K3Cu3P2 (R-3m): calculated and measured properties

Lattice constant a: calculated: DFT (PBEsol) 5.607 Å; HSE06 hybrid DFT 5.76 Å; r2SCAN meta-GGA 5.665 Å | lab: 5.72 Å (diffraction)
Lattice constant c: calculated: HSE06 hybrid DFT 19.96 Å; DFT (PBEsol) 19.82 Å; r2SCAN meta-GGA 19.95 Å | lab: 19.93 Å (diffraction)
Volume: calculated: r²SCAN+D4 22.71 Å³/atom; WC 22.13 Å³/atom; PET-OMAD-S (machine-learned potential) 22.42 Å³/atom; optB86b-vdW 22.69 Å³/atom; HSEsol 22.86 Å³/atom; r²SCAN+rVV10 22.58 Å³/atom; PBEsol+D3(BJ) 20.93 Å³/atom; HSE06 hybrid DFT 23.87 Å³/atom; r2SCAN meta-GGA 23.13 Å³/atom; DFT-LDA 21.23 Å³/atom; MACE-MPA-0 (machine-learned potential) 23.84 Å³/atom; DFT (PBE) 23.96 Å³/atom; PET-OMat-S+D3(BJ) (machine-learned potential) 22.03 Å³/atom; DFT (PBEsol) 22.43 Å³/atom | lab: 23.53 Å³/atom (diffraction)